Benchmark for RbSi (P-43n)

Volume
- calculated, r2SCAN: 35.11 Å³/atom
- experiment: 34.66 Å³/atom (293 K, diffraction)